With DFT (PBEsol), we obtain for Au2Cu2InSn in I4mm, #107 a volume of 17.5 Å³ per atom.
Calculations on ScInN2 in P-4m2 with DFT (PBE) yield a volume of 15.3 Å³ per atom.
With DFT (PBE), we obtain for NiAs-type MoN in P63/mmc a volume of 10.3 Å³ per atom. Experimentally, MoN (P63mc) has a volume of 10.01 Å³/atom (diffraction).
Calculations on GeSn3O8 in Cmmm, #65 with DFT (PBE) yield a volume of 11.9 Å³ per atom.
With optB88-vdW, we obtain for CaGa2 in P63/mmc, #194 (+2% biaxial strain in the (0001) plane) a volume of 22.1 Å³ per atom.
With DFT (PBE), we obtain for IrSnO4 in Cmmm, #65 (+2% biaxial strain in the (100) plane) a volume of 12.3 Å³ per atom.
With PET-OMAD-S (machine-learned potential), we obtain for HfTi3C4 in P-43m, #215 a volume of 13.5 Å³ per atom.
Calculations on SnPtS4 in P-3m1 (+2.25% biaxial strain in the (0001) plane) with PBE+D3(BJ) yield a volume of 20.2 Å³ per atom.
With DFT-LDA, we obtain for TiOCl (titanium(III) oxychloride) in Pmmn, #59 (+1.5% biaxial strain in the (001) plane) a volume of 15.4 Å³ per atom. When unstrained TiOCl (Pmmn) is measured, the volume is 17.06 Å³/atom (diffraction).
Calculations on Sn2CO6 in C222 with DFT (PBE) yield a volume of 16.7 Å³ per atom.
Calculations on Ga3PSb2 in Imm2, #44 (-2.4% biaxial strain in the (010) plane) with MACE-MPA-0 (machine-learned potential) yield a volume of 25.5 Å³ per atom.
Calculations on ZrSi3O8 in Fmm2 (-2% uniaxial strain along [001]) with DFT (PBE) yield a volume of 20.8 Å³ per atom.
With DFT (PBE), we obtain for rocksalt scandium arsenide in Fm-3m, #225 a volume of 20.7 Å³ per atom. In the lab, it shows a volume of 20.39 Å³/atom (diffraction).
With CHGNet 0.3.0 (machine-learned potential), we obtain for Sc4AlN5 in I4/mmm, #139 (at 2.5 GPa) a volume of 10.8 Å³ per atom.
With MACE-MPA-0 (machine-learned potential), we obtain for Pb5Se2Te3 in C2/m, #12 (-0.5% biaxial strain in the (001) plane) a volume of 33.2 Å³ per atom.
Calculations on ZrTiSi2 in Pmn21, #31 (+1.6% biaxial strain in the (010) plane) with DFT (PBE) yield a volume of 16.7 Å³ per atom.
With PET-OMat-S (machine-learned potential), we obtain for MgMo4Al in C2/m, #12 (+2.4% biaxial strain in the (001) plane) a volume of 16.7 Å³ per atom.
With PET-OMat-S (machine-learned potential), we obtain for Ba2HfZrO6 in Fm-3m (+1% biaxial strain in the (001) plane) a volume of 15.2 Å³ per atom.
With DFT (PBEsol), we obtain for Sc2O3 (scandium oxide) in R-3c, #167 (-3% uniaxial strain along [1-100]) a volume of 11.4 Å³ per atom. Measurements on unstrained Sc2O3 (Ia-3) find a volume of 11.92 Å³/atom (diffraction).
With DFT (PBE), we obtain for GaAlAsSb in R3m, #160 a volume of 27.0 Å³ per atom.
Calculations on Ge2Si in C2/m, #12 (+1% biaxial strain in the (001) plane) with GFN1-xTB (tight binding) yield a volume of 23.8 Å³ per atom.
With rev-vdW-DF2, we obtain for ZnSnO2 in P4/nmm, #129 a volume of 15.1 Å³ per atom.
Calculations on NaAgO in F-43m, #216 (+1% biaxial strain in the (001) plane) with PET-MAD-S 1.6 (machine-learned potential) yield a volume of 14.9 Å³ per atom. Measurements on unstrained NaAgO (I-4m2) find a volume of 17.37 Å³/atom (diffraction).
With DFT (PBEsol), we obtain for W (tungsten) in P63/mmc, #194 a volume of 16.1 Å³ per atom. When W (Im-3m) is measured, the volume is 15.85 Å³/atom (diffraction).
Calculations on Ga2PAs in P3m1, #156 (at 4.5 GPa) with DFT (PBE) yield a volume of 21.4 Å³ per atom.
Calculations on MgZn3O4 in Cc (-2% biaxial strain in the (001) plane) with PET-OMat-S (machine-learned potential) yield a volume of 12.1 Å³ per atom.
Calculations on Nb5As6 in P63/mcm, #193 with r2SCAN meta-GGA yield a volume of 18.9 Å³ per atom.
With MACE-MPA-0 (machine-learned potential), we obtain for Cd4Sb2O in I4/mmm, #139 a volume of 23.0 Å³ per atom.
With MEAM (force field), we obtain for Fe6CoNi5 in P4/mmm, #123 (+2% biaxial strain in the (001) plane) a volume of 11.7 Å³ per atom.
With MACE-MPA-0 (machine-learned potential), we obtain for ZrHfO4 in I-4m2, #119 a volume of 14.6 Å³ per atom.
With PET-MAD-S 1.6 (machine-learned potential), we obtain for Ag2PbGeS4 in Aem2 a volume of 24.8 Å³ per atom.
With DFT (PBEsol), we obtain for WMn in Pm-3m (remark: not the ground state) a volume of 13.1 Å³ per atom.